{"compound": "TiTaCo4Ag2", "space_group": "P-4m2", "method": "PBEsol+SOC", "total magnetic moment per atom [μB/atom]": 0.09}
{"compound": "ordered Ta0.5Nb0.5Mo", "space_group": "Pmmm", "system": "(010) in-plane biaxial strain of -1%", "method": "SOGGA", "mean atomic volume [Å³/atom]": 16.0}
{"compound": "magnesium lanthanum lutetium oxide (MgLaLuO4)", "space_group": "Aem2", "method": "PBEsol", "electron band mass [m₀]": 1.24}
{"compound": "AlB2-type manganese diboride", "method": "HISS", "mean density of states in a window of roughly ±0.4 eV centred on E_F [states/eV per atom]": 0.067, "maximum local spin moment [Bohr magnetons]": 3.651, "experiment": "ordered moment 2.6 μB (powder, for Mn, neutron diffraction)"}
{"compound": "In2ZrSnF10", "space_group": "C2/m", "method": "r2SCAN", "remark": "doubtful: it includes the strain energy of another functional's geometry", "formation energy per atom [eV per atom]": -2.89}
{"compound": "SSc2Te2", "space_group": "Cm", "method": "r2SCAN", "remark": "doubtful: the gap is so narrow that the bands may be inverted", "hole eff. mass (directional harmonic avg.) [m₀]": 0.410}
{"compound": "ordered In0.5Ga0.5P0.5Sb0.5", "space_group": "R3m", "system": "+3% [11-20] uniaxial strain", "method": "r2SCAN", "mean lateral strain ε_lat [%]": -0.728}
{"compound": "AlB2N2Sb", "space_group": "P3m1", "method": "rSCAN", "mean atomic volume [Å³/atom]": 11.4}
{"compound": "Si3GeC4", "space_group": "Amm2", "method": "HSE06", "computed minimum direct band gap [eV]": 3.564}
{"compound": "SrMgO4", "space_group": "C2", "system": "+1.5% biaxial strain in the (100) plane", "method": "mBJ", "strong-absorption onset (α = 10 μm⁻¹) [eV]": 6.026, "reflectance at 589 nm [%]": 5.682, "589 nm refractive index": 1.626, "imaginary part of the refractive index at 589 nm": 0.000, "193 nm refractive index": 1.864, "imaginary part of the refractive index at 193 nm": 0.209}
{"compound": "Li7Nb12S24", "space_group": "P-1", "method": "PBEsol", "lowest ω_opt(Γ) (< 0 if imaginary) [cm^-1]": 41.15}
{"compound": "Be2SnGePAs3", "space_group": "P1", "method": "N12", "hole eff. mass (directional harmonic avg.) [m₀]": 0.215}